formula	space group	system	theory	remark	result	expt.
AlNbO6Pb2	I4/m, tetragonal	-	WC	-	me* 0.57 m_0	-
Al2GaTa	I4/mmm, tetragonal	-	r2SCAN	-	out-of-plane (c-axis) ρλ product 63.84 10⁻¹⁶ Ω m²	-
Al3As2GaSb2	Cm, monoclinic	-	LAK	doubtful: it includes the strain energy of another functional's geometry	formation enthalpy -0.36 eV atom⁻¹	-
BaMg2Si2	I4/mmm, tetragonal	-	MS2	-	mean density of states in a window of roughly ±0.2 eV centred on EF 0.152 states/eV per atom	-
In2KLiSe4	I-4, tetragonal	-	PBEsol	-	Hill shear modulus 6.34 GPa; polycrystalline Young's modulus (Hill) 17.26 GPa; stiffness matrix element C11 52.43 GPa; stiffness matrix element C12 23.48 GPa; stiffness matrix element C13 19.91 GPa	-
B3V	R-3m, rhombohedral	-	PBEsol	-	cell volume per atom 8.2 Å³/atom	-
Sr2Mg3O5	Immm	+1.6% uniaxial strain along [001], other dimensions held	PBEsol	without LO-TO splitting	highest phonon wavenumber at q = 0 (without LO–TO splitting) 561 1/cm	-
IrSnTe	P2_1/c, monoclinic	-4.5% biaxial strain in the (001) plane	r2SCAN	-	cell volume per atom 21.3 Å³/atom	-
LiSb3Ti2	P-4m2, tetragonal	-	r2SCAN	-	cell volume per atom 20.4 Å³/atom	-
AlB3GaN5	R3m, rhombohedral	at 5 GPa	HSE06	-	length of lattice vector a 2.779 angstrom; unit-cell edge length c 34.32 angstrom; density ρ 4.324 g/cm^3; mean nearest-neighbor separation 1.612 angstrom; smallest first-neighbour distance of boron 1.496 angstrom; maximum first-shell B–neighbour separation r_max 1.685 angstrom	-
Ca2Nb2O7	Cmc2_1, orthorhombic	-	PBEsol	-	speed of sound (shear waves, polycrystal) 3.579 km/s; Debye temperature ΘD from the average sound velocity 506.8 K	-
AgCu3Ni	Imm2, orthorhombic	-3% biaxial strain in the (001) plane	HSE06	-	cell volume per atom 12.7 Å³/atom	-
P4V	C2/c, monoclinic	-2.4% biaxial strain in the (100) plane	LDA	-	cell volume per atom 14.6 Å³/atom	-
AlCOY	R-3m, rhombohedral	-	SG4	-	me* 0.37 m_0	-
vacancy-ordered double perovskite Cl6Cs2Ge	-	-	PBEsol	-	νH 0.272; longitudinal wave velocity of the polycrystalline aggregate 2.411 km/s; speed of sound (shear waves, polycrystal) 1.349 km/s; Debye temperature ΘD from the average sound velocity 144.6 K	-
CaCdO2	R-3m	-	HSEsol	-	calculated band gap 3.24 eV	Cd0.5Ca0.5O (alloy, Fm-3m): optical gap = 2.83 eV